{"compound": "PbGe4Se5", "space_group": "Immm", "method": "PBEsol", "V/N [Å^3/atom]": 23}
{"compound": "AuPbSb", "space_group": "F-43m", "system": "on the lattice of AuSnSb", "method": "PET-OMat-S (machine-learned potential)", "G_H [GPa]": 10.70, "VRH Young's modulus [GPa]": 30.75, "elastic tensor component C11 [GPa]": 113.2, "elastic tensor component C12 [GPa]": 66.08, "elastic tensor component C44 [GPa]": 5.90, "isotropic Poisson ratio (VRH)": 0.437}
{"compound": "As4SiSnZn2", "space_group": "I-4", "method": "PBEsol", "electron effective mass m* [m_e]": 0.04}
{"compound": "Mg3PN3", "space_group": "P63/mmc", "system": "at 3 GPa", "method": "r2SCAN-L", "V/N [Å^3/atom]": 13}
{"compound": "In2Al5P3As4", "space_group": "R3m", "system": "at 4 GPa", "method": "r2SCAN", "theoretical energy band gap [eV]": 1.0}
{"compound": "GaNi3", "space_group": "I4/mmm", "method": "PBEsol", "DOS near E_F (about ±0.2 eV) [states/eV per atom]": 1.309, "Fermi-surface average of v_F [10⁵ m/s]": 1.815}
{"compound": "ordered In0.25Sc0.75N", "space_group": "Imm2", "method": "LDA", "V/N [Å^3/atom]": 13}
{"compound": "AuBi2FS3", "space_group": "P21/m", "method": "PET-MAD-S 1.6 (machine-learned potential)", "remark": "without LO-TO splitting", "maximum zone-center phonon frequency (no LO-TO splitting) [1/cm]": 307}
{"compound": "BeS7Zn6", "space_group": "R3m", "method": "r2SCAN", "V/N [Å^3/atom]": 19}
{"compound": "Ir3Pb7", "space_group": "Im-3m", "method": "TM", "reflectance (589 nm) [%]": 58.03, "n at 589 nm": 3.921, "extinction coefficient k at 589 nm": 3.627, "n at 193 nm": 0.852, "extinction coefficient k at 193 nm": 2.309}
{"compound": "GaAl2BSb4", "space_group": "Imm2", "method": "MS2", "DOS near E_F (about ±0.2 eV) [states/eV per atom]": 0.397}
{"compound": "MoTi4", "space_group": "I4/m", "method": "r2SCAN", "DOS near E_F (about ±0.2 eV) [states/eV per atom]": 1.500}
{"compound": "ordered HgS0.2Te0.8", "space_group": "Imm2", "system": "+2% biaxial strain in the (010) plane", "method": "Stillinger-Weber (force field)", "E(ε) − E(0) [meV/atom]": 4.777, "mean in-plane stress (negative in compression) [GPa]": 1.209}
{"compound": "TlMnF3", "space_group": "Pm-3m", "method": "r2SCAN", "total magnetic moment per atom [μB/atom]": 0.0}
{"compound": "HfS5TeZr2", "space_group": "P1", "system": "-2% biaxial strain in the (001) plane", "method": "CHGNet 0.3.0+D3(BJ) (machine-learned potential)", "E(ε) − E(0) [meV/atom]": 4.334, "mean in-plane stress (negative in compression) [GPa]": -1.518}
{"compound": "GeS4Sb2", "space_group": "R-3m", "method": "LDA", "DOS near E_F (about ±0.2 eV) [states/eV per atom]": 0.374}
{"compound": "HfSe8Ti2Zr", "system": "2D sheet, +1% uniaxial strain in its plane, at right angles to a shortest lattice vector", "method": "HSE06", "CBM depth below vacuum [eV]": 5.2}
{"compound": "WNb4", "space_group": "C2/m", "method": "r2SCAN", "calculated density [g/cc]": 10.56, "average nearest-neighbor distance ⟨d_NN⟩ [angstrom]": 2.795, "cell parameter a [angstrom]": 13.47, "length of lattice vector b [angstrom]": 4.638, "lattice constant c [angstrom]": 2.821, "lattice angle β of the conventional cell [deg]": 97.75}
{"compound": "WC-type NNb", "system": "+1.5% shear strain between [1-100] and [0001]", "method": "HSE06", "theoretical energy band gap [eV]": 0.0, "expt.": "unstrained NNb (phase not stated): band gap 0 eV (a metal, no gap)"}
{"compound": "As2Bi4Se3", "space_group": "P-3m1", "system": "-1.5% uniaxial strain along [1-100]", "method": "r2SCAN+D3(BJ)", "E(ε) − E(0) [meV/atom]": 1.618, "uniaxial stress σ (positive in tension) [GPa]": -1.210}
{"compound": "cubic Ag3O4P", "system": "+1.6% uniaxial strain along [001]", "method": "SCAN", "onset energy of strong light absorption (abs. coeff. 10/μm) [eV]": 4.061, "reflectance (589 nm) [%]": 13.04, "n at 589 nm": 2.127, "extinction coefficient k at 589 nm": 0.068, "n at 193 nm": 2.000, "extinction coefficient k at 193 nm": 0.992, "expt.": "unstrained Ag3O4P (P-43n): refractive index 1.975 (powder, at 589 nm, grain immersion in index oils)"}
{"compound": "HgMg7S6Se2", "space_group": "P3m1", "method": "r2SCAN", "onset energy of strong light absorption (abs. coeff. 10/μm) [eV]": 3.751, "reflectance (589 nm) [%]": 14.29, "n at 589 nm": 2.204, "extinction coefficient k at 589 nm": 0.145, "n at 193 nm": 2.665, "extinction coefficient k at 193 nm": 1.647}
{"compound": "C18H8N4S2", "space_group": "C2/m", "system": "at 1 GPa", "method": "rVV10", "V/N [Å^3/atom]": 10}
{"compound": "Na2TeF6", "space_group": "P-31m", "system": "P-31m order with 33% unlike pairs", "method": "r2SCAN", "median optical transition energy [eV]": 5.812, "relative energy E_rel (reference: P312 ordering) [meV/atom]": 369.5}